* cubic potassium sulfide (space group Fm-3m): DFT-LDA (remark: without LO-TO splitting) top zone-centre optical mode 182 cm^-1
* orthorhombic lead zirconate (space group Amm2), +2% (001) biaxial strain, out-of-plane dimension fixed: DFT (PBE) (remark: doubtful) harmonic average of the effective mass of holes over crystal directions 0.674 m_e
* MnAg3 (space group Pmm2): r2SCAN meta-GGA magnetic moment 1.1 Bohr magnetons per atom
* rhombohedral ordered In1.5Ga0.5O3 (space group R3): PBE0@PBE theoretical bandgap energy 3.6 eV
* rhombohedral HfSi3C4 (space group R3m): DFT (PBEsol) crystal density 5.556 g/cm^3, ⟨dNN⟩ 1.920 Å, a 3.175 Å, unit-cell parameter c 31.93 Å, ⟨d⟩ from the Hf site to its 4 NNs 2.104 Å
* hexagonal zirconium tin oxide (Zr5Sn3O) (space group P63/mcm): DFT-LDA electronic DOS in a window of about ±0.4 eV centered on the Fermi energy 0.505 states/eV per atom
* trigonal hafnium tin sulfide (Hf3SnS8) (space group P-3m1): r2SCAN+rVV10 theoretical Eg (direct) 2.065 eV
* trigonal gallium indium aluminum nitride (GaInAlN3) (space group P3m1): AM05 harmonic average of the effective mass of holes over crystal directions 0.700 m_e
* rhombohedral ordered Mg0.4Zn0.6S0.8Se0.2 (space group R3m): DFT (PBEsol) mean atomic volume 21 Å³ per atom
* SnGe2SiO8 (space group Imm2), at 4 GPa: vdW-DF-C09 theoretical Eg (direct) 1.836 eV
* tetragonal ordered YSc0.5In0.5N2 (space group I-4m2), +4.5% (001) biaxial strain, out-of-plane dimension fixed: DFT (PBE) average electron effective mass 0.37 m_e
* hexagonal ordered W0.5Mo0.5Se2 (space group P-6m2), +2.4% (0001) biaxial strain: vdW-DF-cx theoretical bandgap energy 0.7 eV [experiment: W0.5Mo0.5Se2 (monolayer, P63/mmc): optical gap = 1.65 eV (monolayer, 12 K, photoluminescence)]
* hexagonal WSbCl (space group P-6m2): rev-vdW-DF2 crystal density 9.003 g/cm^3, ⟨dNN⟩ 2.691 Å, a 3.142 Å, unit-cell parameter c 14.72 Å, ⟨d⟩ from the Sb site to its 3 NNs 2.820 Å
* tetragonal copper gallium sulfide (space group P4/mmm), +3% uniaxial deformation along [001]: DFT (PBEsol) average lateral strain -0.690 %
* orthorhombic HfGeSi2O8 (space group Imm2): AM05 theoretical bandgap energy 2.5 eV
* zinc-blende technetium mononitride: DFT (PBEsol) theoretical bandgap energy 0.0 eV
* InGa3TeSe3 (space group P3m1), -0.75% biaxial strain in the (0001) plane: PBE+D3(BJ) strain component in the direction normal to (0001) 0.425 %
* LiCo4Au2Cd (space group Pmmm): DFT-LDA crystal density 11.81 g/cm^3, ⟨dNN⟩ 2.507 Å, a 2.652 Å, length of lattice vector b 5.228 Å, unit-cell parameter c 7.593 Å, ⟨d⟩ from the Co site to its 12 NNs 2.651 Å
* orthorhombic Ag2NiSn intermetallic (space group Pmm2): SevenNet-l3i5 (machine-learned potential) mean atomic volume 17 Å³ per atom
* trigonal MnPtCu intermetallic (space group P3m1): revPBE (remark: not the ground state) magnetic moment 1.2 Bohr magnetons per atom
* CdMgCl4, sheet, +0.8% biaxial strain in its plane: RPBE strain energy Es 0.656 meV per atom, avg. in-plane σ2D (tension > 0) 0.296 N/m
* Pb2BiVO6 (space group P4/mmm), at 6 GPa: DFT (PBEsol) (remark: not the ground state) volumetric strain -4.389 %
* trigonal MnFe2 intermetallic (space group P-3m1), -1% (0001) biaxial strain: DFT (PBEsol) mean atomic volume 11 Å³ per atom
* germanium selenide, two-dimensional structure: DFT (PBE) theoretical bandgap energy 1.3 eV